crystal & symmetry & case & observed & method & result \\
\hline
HfSn3O8 & P-4m2, No. 115 & - & - & PET-OMat-S (machine-learned potential) & volume per atom 11.8 A^3/atom \\
ordered InSb0.5As0.5 & P3m1, No. 156 & - & - & PET-MAD-S 1.6 (machine-learned potential) & minimum optical phonon frequency ω_min at the Γ point (imaginary modes negative) 33.06 cm⁻¹ \\
NbWTe4 & P-6m2, No. 187 & +3.6% uniaxial strain along [1-100] & - & rev-vdW-DF2 & mean density of states in a window of roughly ±0.2 eV centred on EF 0.563 states/eV per atom; E_strain 9.768 meV per atom; uniaxial normal stress (compression negative) 3.480 GPa \\
ScBN2 & C2/m, No. 12 & - & - & DFT (LDA) & mean density of states in a window of roughly ±0.2 eV centred on EF 0.136 states/eV per atom \\
α-Si3N4 & - & -1.6% uniaxial strain along [11-20] & unstrained Si3N4 (P31c): volume = 10.49 Å³/atom (diffraction) & GFN1-xTB (tight binding) & volume per atom 11.3 A^3/atom \\
Ga5PAs4 & R3m & +1% biaxial strain in the (0001) plane & - & DFT-PBE & cell parameter a 4.071 angstrom; cell parameter along the c axis 49.13 angstrom; density 4.798 g cm⁻³; avg. NN distance rNN 2.465 angstrom; shortest P–neighbor distance in the first coordination shell 2.390 angstrom; first-shell P bond distance (max.) 2.462 angstrom \\
ScAl4GaN6 & P3m1, No. 156 & - & - & DFT (LDA) & volume per atom 11.0 A^3/atom \\
TiPdSi2 & Pmc21 & +3% biaxial strain in the (001) plane & - & DFT-PBEsol & volume per atom 14.8 A^3/atom \\